Simulation summary

SnSSe in P3m1, #156, neutral interstitial hydrogen atom, 36-atom supercell
functional: r2SCAN+D3(BJ)
theoretical widest band gap in the vicinity of the Fermi level: 0.906 eV
theoretical E_LUMO − E_HOMO: 0.000 eV
experimental value: SnSSe (alloy, P-3m1): band gap = 1.59 eV (nanostructure, diffuse reflectance)

TaNb2N3 in P-62m, #189
functional: revTPSS
near-Fermi-level density of states (DOS, window half-width ≈ 0.4 eV): 0.090 states/eV per atom

TiMoS4 in P-6m2, #187, arsenic-for-sulfur substitution (next to 3 Mo), site fraction 1/16
functional: rev-vdW-DF2
near-Fermi-level density of states (DOS, window half-width ≈ 0.4 eV): 0.401 states/eV per atom

Y10Ge3Si3 in P-62m, #189
functional: PBEsol
near-Fermi-level density of states (DOS, window half-width ≈ 0.4 eV): 0.667 states/eV per atom

B3As2Sb (11-20) surface in P3m1, #156, 3.5 Å thick
functional: PBEsol
theoretical lowest direct bandgap: 1.373 eV

TaMoCo4 in F-43m, #216, neutral missing cobalt atom, 24-atom supercell, elemental reference states
functional: PET-OMat-S (machine-learned potential)
ΔE_f: 1.62 eV

WMoN (110) surface in I41md, #109, 6.0 Å thick
functional: MACE-MPA-0 (machine-learned potential)
specific surface energy: 2.32 J/m^2

BiInSe3 in R3m, #160, 2D sheet, number of layers: 3
functional: PBE+D3(BJ)
theoretical lowest direct bandgap: 0.893 eV

AlIn5PAs5 in Pm, #6
functional: r²SCAN
formation energy from the elements: -0.42 eV/atom

Ni2GeSi in P21/m
functional: PBEsol
near-Fermi-level density of states (DOS, window half-width ≈ 0.4 eV): 0.324 states/eV per atom

GeSiO4 (110) surface in C2221, #20, 10.0 Å thick
functional: PBE0@PBE
electron affinity χ: 3.25 eV

Mo3CP2 (10-10) surface in R32, #155, 9.4 Å thick
functional: r²SCAN
theoretical energy gap: 0.00 eV

PtPd5Si3 in Amm2, (010) surface, 22.4 Å film
functional: PW91
work function φ: 4.59 eV

LiGe in I41/a, #88
functional: PBE
near-Fermi-level density of states (DOS, window half-width ≈ 0.4 eV): 0.165 states/eV per atom

KNaTaNbO6 in F-43m, #216
functional: PBEsol
theoretical energy gap: 1.80 eV

K2HgO2 (100) surface in I4/mmm, #139, 7.8 Å thick
functional: HSE06@PBE
E_vac − E_VBM: 4.10 eV